First-principles data

| crystal | symmetry | case | measured | theory | remark | result |
|---|---|---|---|---|---|---|
| Sn3GeSi2N8 | Pm, monoclinic | +1.5% strain applied along the [010] axis | - | DFT (PBE) | - | a 8.299 Å; unit-cell edge length b 3.252 Å; cell parameter along the c axis 8.327 Å; volumetric mass density 5.071 g cm⁻³; average nearest-neighbor distance 1.859 Å; minimum distance from N to its nearest neighbors 1.732 Å |
| LuNbSe6 | - | 2D slab | - | DFT (PBEsol) | - | a 3.537 Å; unit-cell edge length b 5.258 Å; average nearest-neighbor distance 2.584 Å; thickness between the outermost atoms 6.656 Å |
| GaBS2 | P-6m2, hexagonal | - | - | rev-vdW-DF2 | - | a 3.287 Å; cell parameter along the c axis 14.76 Å; volumetric mass density 3.479 g cm⁻³; average nearest-neighbor distance 2.081 Å; minimum distance from S to its nearest neighbors 2.067 Å; distance from sulfur to the furthest atom in its first coordination sphere 2.267 Å |
| Ga2PSb | P3m1, trigonal | - | - | DFT (PBEsol) | - | a 4.069 Å; cell parameter along the c axis 6.740 Å; volumetric mass density 5.019 g cm⁻³; average nearest-neighbor distance 2.435 Å |
| SnMoS2Se2 | P3m1, trigonal | under biaxial strain of -0.8% in the (0001) plane | - | PBE+D3(BJ) | - | a 3.405 Å |
| monoclinic HfO2 | P21/c | +1.5% biaxial strain in the (100) plane | HfO2 (P21/c): a = 5.116, b = 5.172, c = 5.295 Å (on the paper's own axes); unstrained HfO2 (monoclinic, baddeleyite type, P21/c): density 10.108 g/cm³ (298 K, X-ray density) | DFT (PBE) | - | a 5.110 Å; unit-cell edge length b 5.296 Å; cell parameter along the c axis 5.423 Å; volumetric mass density 9.665 g cm⁻³; strain perpendicular to the (100) plane -1.105 % |
| Sn2S3Se | P3m1, trigonal | P = 1 GPa | - | PBE+D3(BJ) | - | a 3.696 Å; cell parameter along the c axis 11.45 Å; volumetric mass density 5.058 g cm⁻³; average nearest-neighbor distance 2.605 Å; minimum distance from Se to its nearest neighbors 2.685 Å; distance from selenium to the furthest atom in its first coordination sphere 2.685 Å |
| ZrMoC2 | R-3m, rhombohedral | -1.2% strain applied along the [0001] axis | - | DFT (PBE) | - | a 3.198 Å; cell parameter along the c axis 15.48 Å; volumetric mass density 7.672 g cm⁻³; average nearest-neighbor distance 2.231 Å; minimum distance from Zr to its nearest neighbors 2.298 Å; distance from zirconium to the furthest atom in its first coordination sphere 2.298 Å |
| Fe2Ti2O7 | C2/m | - | - | PBE+U | - | a 6.280 Å; unit-cell edge length b 8.704 Å; cell parameter along the c axis 5.178 Å; conventional unit cell angle β 100.8 ° |
| Ca2VN3 | C2/c | at 2 GPa | Ca2VN3 (C2/c): a = 5.595, b = 10.41, c = 11.622 Å (powder, 293 K, diffraction, on the paper's own axes) | DFT (PBEsol) | - | a 5.494 Å; unit-cell edge length b 10.27 Å; cell parameter along the c axis 11.45 Å; volumetric mass density 3.566 g cm⁻³; average nearest-neighbor distance 1.978 Å; minimum distance from N to its nearest neighbors 1.736 Å |
| Ti2CN | R-3m, rhombohedral | under biaxial strain of +3% in the (0001) plane | - | r2SCAN meta-GGA | - | a 3.117 Å; cell parameter along the c axis 14.65 Å; volumetric mass density 4.918 g cm⁻³; average nearest-neighbor distance 2.172 Å; minimum distance from Ti to its nearest neighbors 2.169 Å; distance from titanium to the furthest atom in its first coordination sphere 2.180 Å |
| Pt3S2Se4 | Cm, monoclinic | +2% strain applied along the [001] axis | - | DFT-LDA | - | a 11.30 Å; unit-cell edge length b 3.652 Å; cell parameter along the c axis 8.059 Å; volumetric mass density 9.649 g cm⁻³; average nearest-neighbor distance 2.439 Å; minimum distance from S to its nearest neighbors 2.397 Å |
| Cd2FeClBr5 | P3m1, trigonal | - | - | rVV10 | - | a 3.923 Å; cell parameter along the c axis 18.38 Å; volumetric mass density 4.852 g cm⁻³; average nearest-neighbor distance 2.738 Å; minimum distance from Cl to its nearest neighbors 2.690 Å; distance from chlorine to the furthest atom in its first coordination sphere 2.690 Å |
| BrF3 | Cmc2_1, orthorhombic | +1% strain applied along the [001] axis | BrF3 (Cmc21): a = 5.315, b = 7.305, c = 6.624 Å (diffraction, on the paper's own axes) | r2SCAN+D3(BJ) | doubtful | a 5.183 Å; unit-cell edge length b 7.363 Å; cell parameter along the c axis 6.319 Å; average nearest-neighbor distance 1.839 Å; minimum distance from Br to its nearest neighbors 1.770 Å; mean lateral strain ε_lat -0.462 % |
| hcp Pd | P63/mmc | - | Pd (fcc, Fm-3m): density 11.99 g/cm³ (293.15 K) | DFT (PBEsol) | - | a 2.726 Å; cell parameter along the c axis 4.563 Å; volumetric mass density 12.04 g cm⁻³; average nearest-neighbor distance 2.726 Å; shortest distance between palladium and a neighbouring atom 2.726 Å |
| W3MoO12 | Pmm2, orthorhombic | under biaxial strain of +2.25% in the (001) plane | - | DFT (PBE) | - | a 5.467 Å; unit-cell edge length b 10.94 Å; cell parameter along the c axis 3.940 Å; volumetric mass density 5.915 g cm⁻³; average nearest-neighbor distance 1.856 Å; minimum distance from W to its nearest neighbors 1.782 Å |